{"compound": "ordered Ba0.5Sr0.5ZrO3", "space_group": "Pmm2", "system": "ε_biax = +1.5% in the (001) plane, all other strains zero", "method": "HSEsol", "calculated smallest direct gap [eV]": 4.931}
{"compound": "PbZnI4", "space_group": "P3m1", "system": "-2.4% biaxial strain in the (0001) plane", "method": "HSE06@PBE", "calculated smallest direct gap [eV]": 2.979}
{"compound": "tetragonal rutile SnO2", "method": "DFT-PBE", "calculated smallest direct gap [eV]": 0.632, "experiment": "band gap = 3.6 eV (300 K, optical)"}
{"compound": "AlF3", "space_group": "Pm-3m", "system": "(001)-plane biaxial strain: +2%", "method": "HSE06@PBE", "calculated smallest direct gap [eV]": 10.55, "experiment": "unstrained AlF3 (R-3c): band gap = 11.0 eV (approximate value)"}
{"compound": "HfSeS", "space_group": "P-3m1", "method": "DFT-r2SCAN", "calculated smallest direct gap [eV]": 1.304}
{"compound": "BaTi2SnO6", "space_group": "P4/mmm", "method": "PBE0", "calculated smallest direct gap [eV]": 2.775}
{"compound": "ordered Sn1.5Ge0.5SiN4", "space_group": "Pm", "system": "(100)-plane biaxial strain: +1%", "method": "HSE06@PBE", "calculated smallest direct gap [eV]": 2.246}
{"compound": "Al4P3As", "space_group": "Cm", "system": "+3.6% biaxial strain in the (001) plane", "method": "PBE0@PBE", "calculated smallest direct gap [eV]": 2.770}